Calculated properties

With DFT-r2SCAN, we obtain for the (3 1 1) surface plane of ZnAl$_{3}$ (#221) a work function Φ of 4.33 eV.

With DFT-r2SCAN, we obtain for the (0 1 0) surface plane of SrMo$_{5}$O$_{8}$ (#14) a surface energy per unit area of 1.25 J/m^2.

With r2SCAN, from the optical spectrum, we obtain for ScHf$_{3}$N$_{4}$ (#221) a conduction-electron plasma energy of 8.09 eV.

With DFT-HSE06, we obtain for NaCl-type thallium monoiodide a calculated E$_{g}$ (direct) of 2.59 eV. As measured, TlI (Cmcm) has a band gap of 2.8 eV.

Calculations on the (012) surface of Li4La3Sb4 (Immm) with r2SCAN+rVV10 yield a surface energy per unit area of 0.87 J/m^2.

Calculations on the (0 2 1) surface plane of RbAuS$_{3}$ (#15) with r2SCAN+rVV10 yield a surface energy per unit area of 0.28 J/m^2.

Calculations on Ba$_{2}$Cu$_{7}$(AsO$_{4}$)$_{6}$ (#2) with r2SCAN+U yield a volumetric mass density of 5.13 g cm⁻³ and an energy above the convex hull of competing phases of -3 meV atom⁻¹.

With DFT-r2SCAN, we obtain for alphaII-oxovanadium(V) phosphate an incompressibility of 45 GPa.

With DFT-r2SCAN, we obtain for Hf3ZrO (P-1) a net magnetization of 0.00 Bohr magnetons per atom.

With r2SCAN+rVV10, we obtain for the (0 0 1) surface plane of CoPd$_{3}$Bi$_{8}$ (#10) (spin-restricted) a surface energy per unit area of 0.85 J/m^2.

Calculations on ZrTe$_{4}$ (#124) with DFT-r2SCAN yield a G of 23 GPa and a Young's modulus of 55 GPa.

Calculations on V3C (Cmcm) with G0W0 from r2SCAN yield a hot-electron lifetime at 2 eV (G0W0) of 7.7 fs, a G0W0 electron inelastic scattering length at 2 eV of 1.6 nm, a G0W0 electron inelastic scattering length at 5 eV of 0.4 nm, a G0W0 quasiparticle lifetime of holes 2 eV below the Fermi level of 4.9 fs and a hole IMFP at 2 eV (G0W0) of 0.8 nm.

Calculations on ordered Mg$_{0.5}$Hg$_{0.5}$Te (#122) (wavelength: 10600) with crystal optics for second-harmonic generation (r2SCAN+rVV10's bands, shifted to HSE06's gap) yield a spatial walk-off in the optimum phase-matching direction for SHG of 10600 nm light of 0.4 deg, an optical birefringence at 10600 nm of 0.026 and a short-wavelength phase-matching limit of the SHG output of 2092 nm.

Calculations on the (01-12) surface plane of delafossite copper(I) gallium oxide with DFT-r2SCAN yield an ionization energy of 4.92 eV.

With r2SCAN+rVV10, we obtain for Na$_{2}$CuP (#63) an ε$_{s}$ of 14.2.

With r2SCAN, for the best-conducting or the mean polarisation, we obtain for La$_{2}$Ni$_{3}$ZnSi$_{4}$ (#115) (remark: above a zero of ε1 at 1.62 eV that is too damped to count) a lowest plasmon energy (best-conducting or mean polarization) of 15.12 eV.

With DFT-HSE06, we obtain for CaMg2Bi2 (P-3m1) an average volume per atom of 30.1 Å³/atom. Experimentally, it has a volume of 29.76 Å³/atom (diffraction).

With DD-RSH-CAM with spin-orbit coupling, we obtain for tetragonal hafnium(IV) oxide a calculated energy band gap of 7.37 eV. When HfO2 (monoclinic, P21/c) is measured, the band gap is 5.8 eV.

With r2SCAN+U, we obtain for MgCoO$_{2}$ (#123) (temperature: 300) (remark: without scattering by spins) a largest eigenvalue of κ$_{lat}$ (r2SCAN+U, phonon BTE, T = 300 K) of 32.30 W/(m·K), a κ$_{l}$,avg (300 K, isotopically pure, BTE, r²SCAN+U) of 29.24 W/(m·K), a BTE-calculated LTC along the a axis at 300 K using r2SCAN+U of 32.21 W/(m·K), a lattice thermal conductivity along the b axis at 300 K (BTE, r2SCAN+U) of 27.43 W/(m·K) and a lattice thermal conductivity along the c axis at 300 K (BTE, r2SCAN+U) of 25.27 W/(m·K).

Calculations on the (001) surface of MgV8O20 (P-1) with r2SCAN+rVV10 yield a surface energy per unit area of 0.38 J/m^2.

Calculations on La3CuSnSe7 (lanthanum copper tin selenide) (P6_3) with phonons at Γ and the response to a field (r2SCAN+rVV10) yield a DC dielectric constant specified in the AMSET settings of 16.7 and an effective polar optical phonon energy ħω_po of 21 meV.

With DFT-r2SCAN, we obtain for Li$_{4}$Ca$_{3}$Ge$_{2}$N$_{6}$ (#12) a G of 67 GPa and a Young's modulus of 164 GPa.

With AMSET without the carriers' screening of phonons (r2SCAN's bands fitted to HSE06's, with spin-orbit coupling), we obtain for Sc$_{2}$TiO$_{5}$ (#36) a ratio of POP to total scattering rate for holes in the pristine crystal at T = 900 K of 98 %, a ratio of the maximum p-type power factor along the best axis to the worst-axis power factor at the same carrier concentration (AMSET, 900 K) of 1.8, a maximum p-type power factor along the best axis at 900 K from AMSET of 4.0 μW/(cm K²), an electrical conductivity σ computed with AMSET for 10¹⁹ cm⁻³ hole doping at 900 K of 1 S/cm and a μ$_{h}$ (p = 10¹⁹ cm⁻³, 900 K, AMSET) of 1 cm2/V·s.

With r2SCAN+U+rVV10, we obtain for zinc fluorotitanate (#148) a minimum interband spacing to the next-higher band over near-edge electron states of 0.01 eV, a m*$_{e}$ along the lightest axis of 12.05 m_0, a heaviest principal electron mass of 32.2 m_0, an energy separation between the CBM and the opposite-spin conduction band edge of 0.00 eV, an energy separation to the next conduction band at the CBM of 0.14 eV and a minimum VB1–VB2 splitting over states near the VBM of 0.00 eV.